Calculations on the (0001) surface of BaSb2Te4 (R-3m) with r2SCAN+rVV10 yield an ionization potential of 5.57 eV.

Calculations on cubic Cu3Hf2O12Ta2(100) (No. 201) with r2SCAN+U yield an ionization potential of 6.00 eV.

Calculations on rhombohedral Ge6Sn(01-12) (No. 148) with r2SCAN+rVV10 yield a surface energy of 1.20 J/m².

Calculations on Sc2SbAs (R-3m) with r²SCAN yield an energy of formation of -1.34 eV per atom.

Calculations on HfTi3N4 (P63/mmc) with r²SCAN yield a bulk modulus of 289 GPa.

Calculations on monoclinic Cl3Ga(100) (No. 14) with r2SCAN+rVV10 (remark: about 0.5 eV more on a face of like energy) yield a semilocal electron affinity of 3.48 eV and a semilocal ionisation energy of 7.90 eV.

Calculations on rock-salt PbTe (Fm-3m) with r2SCAN+rVV10 yield a volume of 34.2 Å³ per atom. Experimentally, it has a volume of 33.36 Å³/atom (120 K, diffraction).

With HSE, we obtain for monoclinic Bi7ILa7O32Pm (No. 3) (remark: 4f levels left out) a theoretical band gap of 1.46 eV.

Calculations on monoclinic BaCu4KNaO8 (No. 11) with r2SCAN+U yield an elongation of the equilibrium shape of 2.28, a flatness of the equilibrium shape of 1.54, a share of the equilibrium shape on its main form of face of 27 %, a mean surface energy of the equilibrium shape of 0.47 J/m², a formation energy of a 5 nm particle of -1.190 eV per atom and a sphericity of the equilibrium shape of 0.78.

With r²SCAN, we obtain for orthorhombic AuCu6O8 (No. 71) a shear modulus of 28 GPa and a Young's modulus of 80 GPa.

Calculations on monoclinic S9Sc8Se3Tl (No. 6) with r²SCAN yield a volume of 22.9 Å³ per atom.

With r²SCAN, we obtain for orthorhombic GePd2Pt (No. 62) an energy of formation of -0.41 eV per atom.

Calculations on tetragonal MgRuSi2Sr2 (No. 129) with GGA-PBEsol yield a net moment of 0.00 μB per atom.

Calculations on Ba4TaN4 (P-1) with the study of doping limits (r2SCAN, against HSE06's band edges) yield a n-type doping limit below the conduction-band bottom of -0.16 eV.

With r²SCAN, we obtain for tetragonal Au3Hf (No. 139) a density of 17.71 g/cm³, an energy above competing phases of 57 meV/atom, a cohesive energy of 4.61 eV/atom and a states at Fermi level of 0.43 per eV per atom.

Calculations on cubic Ca2Ge3Th2(211) (No. 199) with r²SCAN yield a surface energy of 1.08 J/m².

With r²SCAN, we obtain for orthorhombic GaIrO4 (No. 65) an energy of formation of -1.33 eV per atom.

Calculations on rhombohedral Na2SbScSe4 (No. 166) with a fit to the RPA's screening (on r2SCAN's bands) yield an inverse range of the screening of 1.17 Å⁻¹.

Calculations on hexagonal Be2Cu3SiTh3 (No. 189) with r²SCAN yield a volume of 19.3 Å³ per atom.

With r2SCAN+rVV10, we obtain for Li2V7Si4S16 (P1) a shear modulus of 40 GPa and a Young's modulus of 102 GPa.

Calculations on orthorhombic CaGe6Ni35Zn22(001) (No. 65) with RPBE (remark: on the CaNi4Zn2Ge side of (001), C next to Ni, O to Ca, Ni and Zn) yield an energy of CO2's fragments side by side in RPBE of -0.76 eV.

Calculations on Pb2Ru2O7 (Fd-3m) with r²SCAN yield an energy of formation of -1.19 eV per atom.

With r²SCAN, we obtain for orthorhombic Au2Ba2Ge (No. 63) a net moment of 0.00 μB per atom.

Calculations on orthorhombic Al3As2GaSb2 (No. 31) with r2SCAN+rVV10 yield a net moment of 0.00 μB per atom.

With r2SCAN+rVV10, we obtain for CsTaMoSe2S2 (Pmm2) a shear modulus of 25 GPa and a Young's modulus of 65 GPa.

With r²SCAN, we obtain for trigonal TaW2 (No. 164) a density of 18.45 g/cm³, an energy above competing phases of 34 meV/atom, a cohesive energy of 8.05 eV/atom and a states at Fermi level of 0.40 per eV per atom.

Calculations on monoclinic CrNiO7Se (No. 4) with r2SCAN+U yield a shear modulus of 23 GPa and a Young's modulus of 56 GPa.

With r²SCAN, we obtain for orthorhombic As4BeSi2Zn (No. 17) a density of 4.42 g/cm³, an energy above competing phases of 15 meV/atom and a cohesive energy of 3.53 eV/atom.

With r²SCAN, we obtain for tetragonal PdSe(110) (No. 131) an adsorption energy of whole CH4 in r2SCAN of -0.09 eV.

Calculations on rhombohedral Pt3Te2 (No. 166) with r2SCAN+rVV10 yield a volume of 21.8 Å³ per atom.

Calculations on triclinic Co3NiSn6Te6(001) (No. 1) with r²SCAN yield a surface energy of 0.55 J/m².

With r²SCAN, we obtain for YGe3 (R-3m) a density of 5.72 g/cm³, an energy above competing phases of 173 meV/atom, a cohesive energy of 4.28 eV/atom and a states at Fermi level of 0.21 per eV per atom.